Crystal & Space group & System & Functional & Remark & top zone-centre optical mode [cm⁻¹] & measured \\
\hline
CaReF₆ & R3̄m & - & DFT (PBEsol) & without LO-TO splitting & 643 & - \\
ScMnPt₂ & P4/mmm & - & DFT (PBEsol) & without LO-TO splitting & 266 & - \\
CuTi₄Al₅ & P4/mmm & - & DFT (PBEsol) & without LO-TO splitting & 312 & - \\
Ca₃GdNP₂ & Immm & - & MACE-MPA-0 (machine-learned potential) & without LO-TO splitting & 467 & - \\
HfAgCuAl & F4̄3m & - & PET-OMat-S (machine-learned potential) & without LO-TO splitting & 223 & - \\
Na3LiAl4C4 & P-6m2 & - & DFT (PBEsol) & without LO-TO splitting & 734 & - \\
La2SiO5 & C2/c & - & DFT (PBEsol) & without LO-TO splitting & 921 & - \\
NbCu & P4/nmm & - & SevenNet-l3i5 (machine-learned potential) & without LO-TO splitting & 235 & - \\
InBi₂Te₄ & Pbam & - & MACE-MPA-0 (machine-learned potential) & doubtful: it relaxed to a cell whose proportions differ from the given one's by over 8%; without LO-TO splitting & 129 & - \\
LaPtAsO & P4/nmm & - & MACE-MPA-0 (machine-learned potential) & without LO-TO splitting & 384 & - \\
Co₂Al₃ & P3̄m1 & - & SevenNet-0 (machine-learned potential) & without LO-TO splitting & 324 & - \\
NaHSe & P2₁/m & - & PET-MAD-S 1.6 (machine-learned potential) & without LO-TO splitting & 2341 & - \\
Ni3AuCu2In2 & Amm2 & - & MACE-MPA-0 (machine-learned potential) & without LO-TO splitting & 199 & - \\
La₂Y₄Li₅Au & I4/mmm & - & SevenNet-l3i5 (machine-learned potential) & without LO-TO splitting & 277 & - \\
wurtzite CdO & P6₃mc & +2% strain applied along the [112̄0] axis & PET-OMat-S (machine-learned potential) & without LO-TO splitting & 417 & unstrained CdO (rocksalt, Fm-3m): highest zone-centre phonon = 262 cm⁻¹ (infrared measurements) \\
C₂₆H₂₆F₂N₂S₃ & P1̄ & - & rVV10 & without LO-TO splitting & 3132 & - \\